First-principles data

formula  symmetry  system  experiment  functional  remark  result
ordered GaTe0.5Se0.5  P6_3mc, hexagonal  2D slab, 3-layer  GaTe0.5Se0.5 (alloy, monoclinic, C2/m): band gap 1.8 eV (nanostructure, photoluminescence)  PBE+D3(BJ)  -  computed minimum direct band gap 0.676 eV
Al5P4As  R3m  (11-20) surface, 7.9 Å film  -  LDA  doubtful: it includes the strain energy of another functional's geometry  surface energy per unit area 1.05 J m⁻²
BaSrZr2O6  Pmn2_1, orthorhombic  -  -  GGA-PBE  doubtful  hole effective mass (harmonic mean over directions) 5.234 m₀
rhombohedral BaTiO3  R3m, rhombohedral  substitutional potassium on the barium site, -1% biaxial strain in the (0001) plane, 1/7 doping  -  SevenNet-l3i5 (machine-learned potential)  -  substitution energy 3.83 eV
Hf3ZrS7Se  P1, triclinic  substitutional niobium on the hafnium site (site 2 of 3), site fraction 1/6  -  PBE+D3(BJ)  -  substitution energy 2.12 eV
ferroelectric orthorhombic HfO2 (100) surface  -  film thickness 10.4 Å  bulk HfO2 (phase not stated): band gap 5.8 eV (approximate)  HSE06@PBE  -  computed energy band gap 5.99 eV
BaCaTi2O6  Amm2  F substituting for O (3-fold site), 1 in 18  -  SevenNet-l3i5 (machine-learned potential)  -  substitution energy -0.53 eV
ε-InSe  -  2D slab, 2-layer  -  r²SCAN  -  ionisation energy 5.91 eV
CdBr2  -  2D slab  -  r²SCAN  -  cell parameter a 4.012 Å; thickness d from the bottommost to the topmost atom 3.124 Å
RuCoSi2  P4/mmm, tetragonal  -  -  MACE-MPA-0 (machine-learned potential)  without LO-TO splitting  highest Γ-point phonon frequency 391 cm⁻¹
CaZrS3 (010) surface  Pnma, orthorhombic  film thickness 5.5 Å  -  HSE06@PBE  -  computed energy band gap 2.92 eV
C15 HfW2  Fd-3m  Zr substituting for Hf, 1 in 8  -  optB86b-vdW  doubtful: it includes the strain energy of another functional's geometry  substitution energy 0.05 eV
VCrMo2N4  P-3m1, trigonal  -  -  revPBE  doubtful: it includes the strain energy of another functional's geometry  formation energy -0.64 eV/atom
Na6AsPSe8  P-4, tetragonal  -  -  PET-OMAD-S (machine-learned potential)  -  formation energy -0.71 eV/atom
AgCuSn  -  (001) film, about 13 Å thick, with Sb for the outermost Sn  -  GGA-PBEsol  doubtful  near-Fermi-level density of states (DOS, window half-width ≈ 0.2 eV) 0.360 states/eV per atom
ordered Ge0.25Si0.75  C2/m, monoclinic  -  -  MACE-MPA-0 (machine-learned potential)  -  formation energy 0.01 eV/atom